crystal  symmetry  system  method  remark  result  observed
trigonal FeCo2Si6  P-3m1  -2% [0001] uniaxial strain  DFT (PBEsol)  -  lattice constant a 3.784 Å; lattice constant c 9.064 Å; density 5.056 g/cm³; mean distance to the nearest neighbour 2.287 Å; shortest distance from Co to its first shell of neighbours 2.278 Å; longest distance from Co to its first shell of neighbours 2.313 Å  -
ordered As2S1.5Se1.5  -  nanosheet, biaxial in-plane strain ε = +1%  DFT (PBE)  doubtful  ionization potential 5.31 eV  -
monoclinic HfZr2NbO8  Cm  -  DFT (PBEsol)  doubtful  density of states within about 0.4 eV of the Fermi level 0.280 states/eV per atom  -
rhombohedral MnS  R-3m  +1.6% [0001] uniaxial strain  DFT (r2SCAN)  -  net magnetic moment 0.00 μB per atom  -
BaCu3Ga4  P4/mmm  +0.5% biaxial strain in the (001) plane  DFT (PBE)  -  calculated band gap 0.00 eV  -
trigonal YLu2F9  P-3m1  +2% [11-20] uniaxial strain  DFT (PBEsol)  -  lattice constant a 3.875 Å; lattice constant c 12.84 Å; density 5.986 g/cm³; mean distance to the nearest neighbour 2.200 Å; shortest distance from Lu to its first shell of neighbours 2.131 Å; longest distance from Lu to its first shell of neighbours 2.311 Å  -
B1 RbF  -  -  DFT (PBE)  -  calculated smallest direct gap 5.891 eV  band gap = 10.4 eV
rock-salt LiCl  Fm-3m  -1% equibiaxial strain in (001)  DFT-LDA  doubtful  hole mass (harmonic mean over directions) 1.067 m_e  -
AuCu3-type LaBi3  -  -  DFT (PBEsol)  -  formation energy -0.61 eV per atom  -
cubic AlScO3  Pm-3m  -  MACE-MPA-0 (machine-learned potential)  without LO-TO splitting  highest zone-center phonon frequency 845 cm⁻¹  -
WMoO6  Pmc21  +1.5% biaxial strain in the (001) plane  rev-vdW-DF2  -  hole mass (harmonic mean over directions) 1.819 m_e; energy relative to the unstrained cell 4.858 meV/atom; mean in-plane stress, positive in tension 4.092 GPa  -
hexagonal TiMoSe2Te2  P-6m2  +0.8% equibiaxial strain in (0001)  vdW-DF  -  density of states within about 0.2 eV of the Fermi level 0.417 states/eV per atom  -
monoclinic ordered Sc0.5In0.5N  C2/m  -2% equibiaxial strain in (001)  DFT (PBEsol)  -  mean in-plane stress, positive in tension -8.713 GPa  -
villiaumite (NaF)  -  -2% equibiaxial strain in (111)  PBE0@PBE  -  calculated band gap 9.15 eV  unstrained NaF (Fm-3m): band gap = 11.5 eV
rhombohedral LaInO3  R-3c  -1% [0001] uniaxial strain  MACE-MPA-0 (machine-learned potential)  -  energy relative to the unstrained cell 0.677 meV/atom; uniaxial stress, positive in tension -1.508 GPa  -
GaSe  -  nanosheet  DFT (PBEsol)  -  electron affinity 3.74 eV  -
orthorhombic ZrMoSi2  Pmm2  -  DFT-LDA  -  formation energy -0.41 eV per atom  -
trigonal VSnSSe3  P3m1  -  PBE+D3(BJ)  -  net magnetic moment 0.18 μB per atom  -
rhombohedral ordered Ta0.5Nb0.5Si  R-3m  -  DFT (r2SCAN)  -  density of states within about 0.2 eV of the Fermi level 0.580 states/eV per atom; mean Fermi velocity 5.234 10⁵ m/s  -
orthorhombic W2MoSi6  C222  (001)-plane biaxial strain: +1%, cell clamped out of plane  PBE0  -  calculated band gap 1.00 eV  -
monoclinic ordered Hf0.5Ti0.5Se2  Pm  -  hybrid DFT (HSE06)  -  calculated band gap 1.18 eV  -
TiWC2  P4/mmm  -  SevenNet-0 (machine-learned potential)  -  formation energy -0.55 eV per atom  -
TaSi2C3  P3m1  -  r2SCAN+rVV10  -  density of states within about 0.2 eV of the Fermi level 0.317 states/eV per atom  -
wurtzite Si0.5Ge0.5  -  -  DFT (PBE)  -  elastic Debye temperature 448.5 K  -
rhombohedral PbCaTi2O6  R3m  -1% equibiaxial strain in (0001)  PET-MAD-S 1.6 (machine-learned potential)  -  volume 11.9 Å³ per atom  -
monoclinic ordered Hf0.5Zr0.5S2  P2/m  +1% equibiaxial strain in (100)  GW (G0W0@PBE)  -  calculated band gap 1.63 eV  -
ZrTa2IrSi4  Pm  -  DFT (r2SCAN)  doubtful: it includes the strain energy of another functional's geometry  formation energy -0.46 eV per atom  -
cubic MnRhNiSn  F-43m  pressurized to 15 GPa  DFT (PBEsol)  -  density of states within about 0.2 eV of the Fermi level 0.703 states/eV per atom; mean Fermi velocity 4.096 10⁵ m/s; spin polarisation near the Fermi level -31.48 %; largest spin moment on one atom 3.462 μB  -
tetragonal Pb2BiNbO6  P4/mmm  -  DFT (PBEsol)  -  formation energy -1.53 eV per atom  -
ceria (CeO2)  Fm-3m  -  MACE-MPA-0+D3(BJ) (machine-learned potential)  -  volume 13.3 Å³ per atom  volume = 13.20 Å³/atom (diffraction)
trigonal ordered In0.25Ga0.25Al0.5N  P3m1  +2% [0001] uniaxial strain  GLLB-SC  -  calculated smallest direct gap 2.032 eV  -
rock-salt AgCl  Fm-3m  -0.75% [110] uniaxial strain  DFT (PBEsol)  -  lowest optical phonon at the zone centre (negative if imaginary) 115.6 cm⁻¹; mean electronic relative permittivity 5.473; long-wavelength refractive index (mean over directions) 2.339  unstrained AgCl (NaCl type, Fm-3m): electronic permittivity = 4.01; unstrained AgCl (chlorargyrite, Fm-3m): refractive index = 2.096 (at 486 nm)